First-principles data

1. rhombohedral Ga₂Al₃PSb₄ (R3m): r²SCAN unit-cell edge length a 4.258 Å, lattice parameter c 52.17 Å, volumetric mass density 4.491 g/cm3, mean NN distance 2.571 Å, smallest first-neighbour distance of phosphorus 2.381 Å, first-shell P bond distance (max.) 2.542 Å
2. trigonal Sn₂PbSi (P3m1), at 1.5 GPa: r²SCAN unit-cell edge length a 4.441 Å, lattice parameter c 14.77 Å, volumetric mass density 6.221 g/cm3, mean NN distance 2.659 Å, smallest first-neighbour distance of lead 2.707 Å, first-shell Pb bond distance (max.) 2.877 Å
3. BaCaGa4O8 (Imm2), at 5 GPa: r²SCAN unit-cell edge length a 8.079 Å, unit-cell edge length b 9.067 Å, lattice parameter c 5.076 Å, volumetric mass density 5.218 g/cm3, mean NN distance 1.928 Å, smallest first-neighbour distance of barium 2.715 Å; vs experiment: BaCaGa4O8 (Imm2): a = 8.254, b = 9.208, c = 5.161 Å (293 K, diffraction, on the paper's own axes)
4. RbLiCdO2 (C2/m): r²SCAN unit-cell edge length a 11.49 Å, unit-cell edge length b 3.614 Å, lattice parameter c 7.963 Å, volumetric mass density 4.846 g/cm3, mean NN distance 2.208 Å, interaxial angle β in the conventional cell 100.9 °
5. monoclinic Mg₂Si₂PSbAs₂ (C2), -1.5% equibiaxial strain in (001): r²SCAN unit-cell edge length a 12.01 Å, unit-cell edge length b 5.886 Å, lattice parameter c 6.073 Å, volumetric mass density 3.556 g/cm3, mean NN distance 2.381 Å, smallest first-neighbour distance of phosphorus 2.249 Å
6. B3P2Sb (Imm2), at 2 GPa: r²SCAN unit-cell edge length a 3.345 Å, unit-cell edge length b 10.05 Å, lattice parameter c 4.760 Å, volumetric mass density 4.486 g/cm3, mean NN distance 1.991 Å, smallest first-neighbour distance of boron 1.945 Å
7. tetragonal CaWO₄, at 6 GPa: HSE06 unit-cell edge length a 5.162 Å, lattice parameter c 11.09 Å, volumetric mass density 6.471 g/cm3, mean NN distance 1.879 Å, smallest first-neighbour distance of oxygen 1.776 Å, first-shell O bond distance (max.) 1.776 Å; vs experiment: CaWO4 (scheelite, I41/a) at ambient pressure: a = 5.243, c = 11.376 Å (single crystal, single-crystal X-ray diffraction), density 6.1 g/cm³ (single crystal)
8. geikielite (MgTiO₃), uniaxial [0001] strain of -3%: r²SCAN unit-cell edge length a 5.085 Å, lattice parameter c 13.45 Å, volumetric mass density 3.975 g/cm3, mean NN distance 1.904 Å, smallest first-neighbour distance of magnesium 2.030 Å, first-shell Mg bond distance (max.) 2.131 Å; vs experiment: unstrained MgTiO3 (geikielite, R-3): a = 5.086 Å, density 3.895 g/cm³
9. tetragonal KNbO₃, uniaxial [001] strain of -1.5%: HSE06 unit-cell edge length a 3.964 Å, lattice parameter c 4.083 Å, volumetric mass density 4.659 g/cm3, mean NN distance 2.081 Å, first-shell O bond distance (max.) 1.990 Å; vs experiment: unstrained KNbO3 (P4mm): a = 3.996, c = 4.063 Å (diffraction); unstrained KNbO3 (orthorhombic, Amm2): density 4.617 g/cm³
10. trigonal NbTi₅C₆ (P-3m1): r²SCAN unit-cell edge length a 3.083 Å, lattice parameter c 15.07 Å, volumetric mass density 5.414 g/cm3, mean NN distance 2.171 Å
11. monoclinic VSn₂I₆ (C2/m): r²SCAN+rVV10 unit-cell edge length a 16.11 Å, unit-cell edge length b 4.293 Å, lattice parameter c 10.27 Å, volumetric mass density 5.059 g/cm3, mean NN distance 2.995 Å, interaxial angle β in the conventional cell 103.9 °
12. monoclinic Ba₂Bi₂O₂S₃ (C2/m), -0.75% equibiaxial strain in (100): r²SCAN unit-cell edge length a 13.73 Å, unit-cell edge length b 4.050 Å, lattice parameter c 9.765 Å, volumetric mass density 6.120 g/cm3, mean NN distance 2.438 Å, smallest first-neighbour distance of oxygen 2.065 Å
13. RbLi2ScSb2 (P-3m1): HSE06 unit-cell edge length a 4.617 Å, lattice parameter c 8.785 Å, volumetric mass density 3.971 g/cm3, mean NN distance 2.929 Å
14. rhombohedral Nb₂WMo₄ (R3m): r²SCAN unit-cell edge length a 4.510 Å, lattice parameter c 19.37 Å, volumetric mass density 11.00 g/cm3, mean NN distance 2.743 Å
15. tetragonal GaGe₂Sb (I-42d), at 3 GPa: r²SCAN unit-cell edge length a 5.827 Å, lattice parameter c 11.70 Å, volumetric mass density 5.628 g/cm3, mean NN distance 2.480 Å, smallest first-neighbour distance of antimony 2.632 Å, first-shell Sb bond distance (max.) 2.632 Å
16. orthorhombic Ga₂AlN₂P (Imm2): HSE06 unit-cell edge length a 3.386 Å, unit-cell edge length b 10.13 Å, lattice parameter c 4.790 Å, volumetric mass density 4.557 g/cm3, mean NN distance 1.988 Å, smallest first-neighbour distance of gallium 1.964 Å
17. tetragonal SnGe₁₃ (I-4m2): r²SCAN unit-cell edge length a 4.059 Å, lattice parameter c 40.22 Å, volumetric mass density 5.327 g/cm3, mean NN distance 2.477 Å
18. rhombohedral Sn₂O₃ (R-3), -1.2% equibiaxial strain in (0001): r²SCAN+rVV10 unit-cell edge length a 5.250 Å, lattice parameter c 20.86 Å, volumetric mass density 5.712 g/cm3, mean NN distance 2.071 Å, smallest first-neighbour distance of tin 2.055 Å, first-shell Sn bond distance (max.) 2.133 Å
19. tetragonal TaRu₃Ge₂ (P4/mmm), uniaxial [001] strain of +1.6%: GGA-PBEsol unit-cell edge length a 2.976 Å, lattice parameter c 9.604 Å, volumetric mass density 12.29 g/cm3, mean NN distance 2.604 Å, smallest first-neighbour distance of germanium 2.563 Å, first-shell Ge bond distance (max.) 2.610 Å
20. triclinic Cu₂InAlS₂Se₂ (P1): HSE06 unit-cell edge length a 5.587 Å, unit-cell edge length b 5.590 Å, lattice parameter c 6.793 Å, volumetric mass density 4.706 g/cm3, mean NN distance 2.346 Å
21. famatinite (Cu₃SbS₄): r²SCAN unit-cell edge length a 5.370 Å, lattice parameter c 10.74 Å, volumetric mass density 4.723 g/cm3, mean NN distance 2.307 Å, smallest first-neighbour distance of copper 2.287 Å, first-shell Cu bond distance (max.) 2.297 Å; vs experiment: a = 5.382 Å (tetragonal), density 4.58 g/cm³ (famatinite)
22. rhombohedral ordered ZnS₀.₂Te₀.₈ (R3m): HSE06 unit-cell edge length a 4.252 Å, lattice parameter c 52.00 Å, volumetric mass density 5.319 g/cm3, mean NN distance 2.563 Å
23. PtS2 (R-3m): rev-vdW-DF2 unit-cell edge length a 3.569 Å, lattice parameter c 31.08 Å, volumetric mass density 7.533 g/cm3, mean NN distance 2.400 Å, smallest first-neighbour distance of platinum 2.396 Å, first-shell Pt bond distance (max.) 2.406 Å; vs experiment: PtS2 (P-3m1): density 7.66 g/cm³ (298 K)
24. trigonal MgTlBiCl₆ (P312), +2.4% equibiaxial strain in (11-20): r²SCAN unit-cell edge length a 6.913 Å, lattice parameter c 7.111 Å, volumetric mass density 3.763 g/cm3, mean NN distance 2.629 Å, smallest first-neighbour distance of bismuth 2.718 Å, first-shell Bi bond distance (max.) 2.745 Å